trigonal ordered MoSe₀.₅Te₁.₅ (P3m1), Br at the Te position (Br_Te) (site 1 of 3), 1 of 12 replaced | PET-OMat-S (machine-learned potential) (remark: doubtful: it includes the strain energy of another functional's geometry) | substitution energy: 0.3 eV
trigonal CdZn₂S₃ (P3m1), Al at the Cd position (Al_Cd), 1 of 4 replaced | WC | substitution energy: 0.2 eV
valentinite (Sb₂O₃), (001) slab, 5.4 Å thick film | PBEsol | surface energy: 0.7 J/m2
zinc-blende SnC | PBE | lattice constant a: 5.087 Å | density: 6.594 g/cm³ | mean distance to the nearest neighbour: 2.203 Å | shortest distance between two atoms other than H: 2.203 Å
orthorhombic Sc₂In₂AlGaN₆ (Pmm2), Sn at the In position (Sn_In) (site 2 of 2), 1 of 4 replaced | AM05 (remark: doubtful: it includes the strain energy of another functional's geometry) | substitution energy: 1.3 eV
trigonal AlBN₂ (11-20) (P3m1), 8.6 Å thick film | PBEsol+D3(BJ) | ionization energy: 5.2 eV
2H-GaP, S at the P position (S_P), 1 of 18 replaced | PBE | theoretical widest gap near the Fermi level: 1.280 eV | theoretical gap between filled and empty levels: 0.000 eV; vs experiment: GaP (P63mc): band gap = 2.19 eV (nanostructure, film, 10 K, photoluminescence excitation)
trigonal AuAg₂ (10-11) (P-3m1), 4.8 Å thick film | PBE | surface energy: 0.7 J/m2
orthorhombic YGe₃ (001) (Cmcm), 7.8 Å thick film | PET-OMAD-S (machine-learned potential) | surface energy: 1.1 J/m2
tetragonal MgCuO₂ (001) (I4₁/amd), 9.1 Å thick film | LDA | density of states within about 0.2 eV of the Fermi level: 0.396 states/eV per atom
orthorhombic ordered Mg₀.₂₅Cd₀.₂₅Zn₀.₅O (Amm2), Ga at the Cd position (Ga_Cd), 1 of 4 replaced | r²SCAN | lattice constant a: 3.331 Å | lattice constant b: 7.845 Å | lattice constant c: 8.106 Å | mean distance from the doped site to its 4 nearest neighbours: 1.878 Å | change in volume per atom: -1.862 %
face-centered cubic Pd (001), 9.8 Å thick film | PBE | work function: 5.1 eV; vs experiment: Pd (Fm-3m): work function = 5.22 eV (polycrystal, photoelectric effect)
RbKGeF6 (P3m1), (11-20) surface, 11.7 Å film | HSE06@PBE | electron affinity: 2.1 eV
AuAg (R-3m), (11-20) surface, 8.8 Å film | SevenNet-0 (machine-learned potential) | surface energy: 0.9 J/m2
trigonal SnSi₂Ge₃ (P3m1) | MACE-MPA-0 (machine-learned potential) | bulk modulus: 69 GPa
rhombohedral ordered Sn₀.₅Ge₀.₅Se₀.₅Te₀.₅ (R3m) | LDA | lowest optical phonon at the zone centre (negative if imaginary): 72.98 cm⁻¹